Simulation summary

GGA-PBE predicts that Li₈PbO₆ (space group R3̄, No. 148) (remark: doubtful) has an orientationally averaged effective hole mass (harmonic average) of 1.540 mₑ. GGA-PBEsol predicts that alpha-LiBO₂ (under biaxial strain of -1.5% in the (001) plane, other dimensions fixed) has a strain-induced change in total energy of 4.488 meV per atom and a mean in-plane stress σ∥ (positive = tensile) of -4.587 GPa. When unstrained Sr2TiO4 (I4/mmm) is measured, the volume is 13.58 Å³/atom (diffraction). PW91 gives Ruddlesden-Popper Sr₂TiO₄ (ε_biax = -2% in the (110) plane) an average volume per atom of 14 Å3/atom. In experiments on unstrained Ge (Fd-3m), the volume is 22.63 Å³/atom (298 K, diffraction). r²SCAN predicts that 4H-Ge (ε_biax = +2% in the (0001) plane) has an average volume per atom of 24 Å3/atom.